Calculated properties

According to PET-OMat-S (machine-learned potential), CoPtNiAl3 [#38] has a cell volume per atom of 12.9 Å^3/atom. According to PBEsol, marshite (CuI) has a cell volume per atom of 26.2 Å^3/atom. As measured, CuI (F-43m) has a volume of 29.08 Å³/atom (diffraction). According to LDA, Li2TaNbO6 [#146] has a cell volume per atom of 10.2 Å^3/atom. At the PBE+D3 level, In5PSb4 [#160] shows a cell volume per atom of 33.8 Å^3/atom. At the r²SCAN level, In3PAs2 [#5] (ordering with C2 symmetry, 50% of pairs unlike) shows a cell volume per atom of 27.5 Å^3/atom. At the PBE level, WMoO6 [#38] (under biaxial strain of -1% in the (001) plane) shows a cell volume per atom of 14.3 Å^3/atom. At the MACE-MPA-0 (machine-learned potential) level, LiSr4Mg [#97] (under biaxial strain of -1.5% in the (100) plane) shows a cell volume per atom of 42.5 Å^3/atom. At the r²SCAN level, Mg3CdZn4O8 [Pm] (+1.2% biaxial strain in the (001) plane) shows a cell volume per atom of 12.5 Å^3/atom. According to PBEsol, GeSnSi4N8 [#1] (-1.2% [100] uniaxial strain) has a cell volume per atom of 10.6 Å^3/atom. According to r²SCAN, Pb3TiZr2O9 [#65] has a cell volume per atom of 13.8 Å^3/atom. At the MACE-MPA-0 (machine-learned potential) level, NbHfO4 [#65] shows a cell volume per atom of 12.6 Å^3/atom. According to PET-OMat-S (machine-learned potential), Ru2PdNiSi8 [#10] has a cell volume per atom of 15.0 Å^3/atom. At the PBEsol level, β-Ag2Te (under biaxial strain of +0.75% in the (001) plane) shows a cell volume per atom of 22.0 Å^3/atom. In experiments on unstrained Ag2Te (P21/c), the volume is 22.56 Å³/atom (297 K, diffraction). At the PET-OMat-S+D3(BJ) (machine-learned potential) level, InGaAl2P4 [R3m] (-0.75% uniaxial strain along [0001]) shows a cell volume per atom of 21.4 Å^3/atom. At the MACE-MPA-0 (machine-learned potential) level, Cd2CuO3 [#71] shows a cell volume per atom of 12.6 Å^3/atom. According to PET-MAD-S 1.6 (machine-learned potential), CrCS [#31] (-0.5% [001] uniaxial strain) has a cell volume per atom of 11.0 Å^3/atom. At the PBEsol level, Ta2W3C2N3 [P3m1] shows a cell volume per atom of 10.4 Å^3/atom. At the AM05 level, MoP [P-6m2] shows a cell volume per atom of 14.0 Å^3/atom. In the lab, it shows a volume of 14.35 Å³/atom (diffraction). According to SevenNet-l3i5 (machine-learned potential), Fe3Co2Pd5 [C2/m] (-0.8% biaxial strain in the (100) plane) has a cell volume per atom of 13.6 Å^3/atom. At the MACE-MPA-0 (machine-learned potential) level, Fe2Co4InSi [R-3m] (+1% biaxial strain in the (0001) plane) shows a cell volume per atom of 12.3 Å^3/atom. According to PBE, Ba2Hf2Se3Te3 [P-6m2] has a cell volume per atom of 32.4 Å^3/atom. At the PET-MAD-S 1.6 (machine-learned potential) level, W4Mo3 [#42] (-1% [010] uniaxial strain) shows a cell volume per atom of 15.8 Å^3/atom. At the MACE-MPA-0 (machine-learned potential) level, sphalerite (ZnS) (-0.75% [111] uniaxial strain) shows a cell volume per atom of 20.1 Å^3/atom. As measured, unstrained ZnS (F-43m) has a volume of 19.84 Å³/atom (diffraction). According to PBE, Ge2N2O [#36] has a cell volume per atom of 14.3 Å^3/atom. In experiments on it, the volume is 13.68 Å³/atom (diffraction). At the PBE level, SrAg2Hg [Cmcm] (+2.4% uniaxial strain along [001]) shows a cell volume per atom of 25.5 Å^3/atom. According to rigid-ion Morse (force field), GeO2 [#181] has a cell volume per atom of 17.1 Å^3/atom. Measurements on GeO2 (P42/mnm) find a volume of 9.20 Å³/atom (diffraction). At the LDA level, Ge3SiO8 [#148] shows a cell volume per atom of 8.2 Å^3/atom. At the PBE+D3(BJ) level, TiSn2S5Se [#156] shows a cell volume per atom of 21.5 Å^3/atom. According to PET-MAD-S 1.6 (machine-learned potential), α-quartz SiO2 [#154] (8 GPa) has a cell volume per atom of 10.9 Å^3/atom. In the lab, SiO2 (P3221) at ambient pressure shows a volume of 12.55 Å³/atom (diffraction). According to rigid-ion Morse (force field), TiSi2O6 [#21] (under biaxial strain of -2.4% in the (100) plane) has a cell volume per atom of 15.1 Å^3/atom. At the SevenNet-l3i5 (machine-learned potential) level, TaNbNi6 [#25] (under biaxial strain of +0.75% in the (100) plane) shows a cell volume per atom of 12.4 Å^3/atom. At the MACE-MPA-0 (machine-learned potential) level, BaCaTi2O6 [#123] (ordering with P4/mmm symmetry, 67% of pairs unlike) shows a cell volume per atom of 12.4 Å^3/atom.